We ran HSE06 on Heusler AlTaRu2 and found that its calculated smallest direct gap is 0.92 eV.

We ran r2SCAN+rVV10 on Pb2NaKSe3 (Cc) and found that its volume per atom is 32.1 Å³/atom.

When RbF (Amm2) is calculated with r2SCAN+rVV10, the volume per atom is 19.7 Å³/atom. In experiments on RbF (Fm-3m), the volume is 22.43 Å³/atom (diffraction).

We ran r²SCAN on LaLiS2 (R-3m) and found that its mass density is 3.75 g/cm^3, its energy relative to competing phases is 64 meV/atom and its cohesive energy per atom is 4.94 eV/atom.

When Ba2SbTe (P21/c) is calculated with HSE06, the calculated smallest direct gap is 1.36 eV.

When Ru4SrCsAs4 (P4/mmm) is calculated with r2SCAN+rVV10, the E_f is -0.63 eV/atom.

When NiC6Bi2 (R-3m) is calculated with r2SCAN+rVV10, the volume per atom is 15.8 Å³/atom.

When ordered Na0.5Li0.5BeAs (P63/mmc) is calculated with r²SCAN, the mass density is 3.17 g/cm^3, the energy relative to competing phases is 25 meV/atom and the cohesive energy per atom is 3.20 eV/atom.

We ran BEEF-vdW on CdBaLi2As2 (P3m1) (compare: mixture) and found that its energy of formation ΔEf at the BEEF-vdW level is -0.783 eV/atom, its BEEF-vdW ensemble standard deviation of the formation energy is 0.124 eV/atom, its ensemble spread of the energy of decomposition into competing phases is 15 meV/atom and its proportion of ensemble members predicting it to be more stable than the competing-phase mixture is 60 %.

When MoV2Cl7 (Cc) is calculated with r2SCAN+U+rVV10, the total magnetic moment per atom is 0.00 μB/atom.

We ran GGA-PBE on Cd2Ba2As2Se (R-3m) and found that its total magnetic moment per atom is 0.00 μB/atom.

When half-Heusler LiGaSn (F-43m) is calculated with r²SCAN, the volume per atom is 21.1 Å³/atom.

We ran r²SCAN on Ir3InS6 (Pc) and found that its mass density is 8.60 g/cm^3, its energy relative to competing phases is 62 meV/atom and its cohesive energy per atom is 4.66 eV/atom.

We ran r²SCAN on rock-salt InP (Fm-3m) and found that its bulk modulus B0 is 85 GPa. Experiment gives it a bulk modulus of 130 GPa (NaCl, high-pressure phase, extrapolated to zero pressure, ADXD).

When CsCl-type CsI (Pm-3m) is calculated with r²SCAN, the total magnetic moment per atom is 0.00 μB/atom.

When KNa2MnF6 (P-1) is calculated with r2SCAN+U, the volume per atom is 13.5 Å³/atom.

When InCuRb2Br6 (I4/m) is calculated with HSEsol, the volume per atom is 29.5 Å³/atom.

When TiZnCu2S4 (P-42m) is calculated with r²SCAN, the volume per atom is 19.0 Å³/atom.

We ran GGA-PBE on AlSbO3 (C2/m) and found that its calculated smallest direct gap is 3.85 eV.

When TaMn2LiO6 (P312) is calculated with r²SCAN, the maximum local magnetic moment is 4.05 μB, the magnetization is 0.22 T and the magnetic energy difference ΔE = E_other − EFM (lowest-energy other order) is -53 meV per magnetic atom.

When LuCs3Br6 (R-3c) is calculated with GGA-PBE, the calculated smallest direct gap is 4.46 eV.

When CuCoMn2Sb2 (I-42d) is calculated with r²SCAN, the mass density is 7.54 g/cm^3, the energy relative to competing phases is 5 meV/atom, the cohesive energy per atom is 3.53 eV/atom and the density of states at the Fermi energy is 0.28 per eV per atom.

We ran r2SCAN+U+rVV10 on Al2FeI8 (C2/m) and found that its volume per atom is 38.5 Å³/atom.

We ran GGA-PBE on Ga2V3B4 (P-6m2) and found that its total magnetic moment per atom is 0.00 μB/atom.

When CrAgTe2 (R3m) is calculated with r2SCAN+rVV10, the maximum local magnetic moment is 3.18 μB, the magnetization is 0.00 T and the magnetic energy difference ΔE = E_other − EFM (lowest-energy other order) is -5 meV per magnetic atom.

We ran HSEsol on TaRb2O2N (Cmcm) and found that its calculated smallest direct gap is 3.79 eV, its mass density is 5.93 g/cm^3 and its energy relative to competing phases is 54 meV/atom.

When TlAtF6 (P3m1) is calculated with r²SCAN, the total magnetic moment per atom is 0.00 μB/atom.

When Zr2LuN2 (P-3m1) is calculated with r²SCAN, the E_f is -1.53 eV/atom.

We ran r²SCAN on MoLi4O5 (I4/m) and found that its total magnetic moment per atom is 0.00 μB/atom.

When Ga3Er5 (P63/mcm) is calculated with r²SCAN (remark: 4f moments left out), the maximum local magnetic moment is 0.06 μB, the magnetization is 0.05 T and the absolute DOS spin polarization at EF is 0.0 %.

When GaZnSr (P63/mmc) is calculated with r²SCAN, the bulk modulus B0 is 40 GPa.

We ran r²SCAN on CsLi2(OH)3 (P21/m) and found that its volume per atom is 11.3 Å³/atom.